DFT results

Crystal	Symmetry	Case	Theory	Remark	Result	measured
tetragonal Co8Rh	I4/mmm	(100) surface, film 14.9 angstroms in thickness	DFT-HSE06	-	density of states within about 0.2 eV of the Fermi level 0.307 states/eV per atom; spin polarisation near the Fermi level -32.48 %; largest spin moment on one atom 2.255 μB	-
orthorhombic InCuAu14	Amm2	neutral Au vacancy defect (site 1 of 7), 32-atom cell, chemical potentials of the pure elements	DFT-PBEsol	-	formation energy 0.58 eV	-
tetragonal ordered Cd0.2Zn0.8Te	I-4	neutral Te vacancy defect (next to 1 Cd and 3 Zn), 30-atom cell, chemical potentials of the pure elements	MACE-MPA-0 (machine-learned potential)	-	formation energy 2.72 eV	-
MnCaCl4	-	Al atom occupying a Mn lattice site in a sheet, 1/6 substitution	DFT-HSE06	-	ionization potential 3.22 eV	-
tetragonal NiK2O2	I4/mmm	-	LDA+U	-	volume 18.1 Å³ per atom	volume 20.06 Å³/atom (diffraction)
cubic ordered W0.5Mo0.5	Fd-3m	-	PET-MAD-S 1.6 (machine-learned potential)	-	formation energy 0.00 eV per atom	-
tetragonal Ni3PdSr2As4	P-4m2	neutral As self-interstitial, 30-atom cell, chemical potentials of the pure elements	BEEF-vdW	doubtful: it includes the strain energy of another functional's geometry	formation energy 2.61 eV	-
tetragonal InCd6CuO8	P-42m	neutral Cd vacancy defect (site 3 of 3), supercell of 32 atoms	BLYP	-	density of states within about 0.4 eV of the Fermi level 0.239 states/eV per atom; spin polarisation near the Fermi level -53.42 %; net spin moment of the cell 2.088 μB; largest spin moment on one atom 0.536 μB	-
Ti2WCu	P4/mmm	-	DFT-PBEsol	-	elastic Debye temperature 339.1 K	-
monoclinic Ge3Se4	C2/m	(110) surface, film 3.6 angstroms in thickness	DFT-PBEsol	-	mean distance to the nearest neighbour 2.515 Å; distance between the film's outermost nuclei 2.346 Å; shortest distance between two atoms 2.487 Å	-
WPt4	I4/m	-	PET-MAD-S 1.6 (machine-learned potential)	-	lowest optical phonon at the zone centre (negative if imaginary) 101.7 cm⁻¹	-
V7Ir	Im-3m	-	DFT-r2SCAN	-	density of states within about 0.4 eV of the Fermi level 1.141 states/eV per atom	-
monoclinic ZnInScSe3	P21/m	-	DFT-PBEsol	-	volume 24.5 Å³ per atom	-
Ca4Mg	P-421c	(001) surface, 11.5 Å film	DFT (LDA)	-	density of states within about 0.2 eV of the Fermi level 1.349 states/eV per atom	-
rhombohedral ZnHgCd3S5	R3m	-	PET-MAD-S 1.6 (machine-learned potential)	-	shear modulus (Hill average) 16.11 GPa; Young's modulus (Hill average) 44.38 GPa; elastic constant C11 84.13 GPa; elastic constant C12 47.00 GPa; elastic constant C13 45.39 GPa; elastic constant C33 100.6 GPa	-
IrPtCo6Si4	Pm	-	DFT-PBEsol	-	density of states within about 0.4 eV of the Fermi level 0.843 states/eV per atom; spin polarisation near the Fermi level -12.69 %; largest spin moment on one atom 0.646 μB; energy of mixing from IrCo3Si2 and PtCo3Si2 in the Pmc21 structure 2.360 meV/atom	-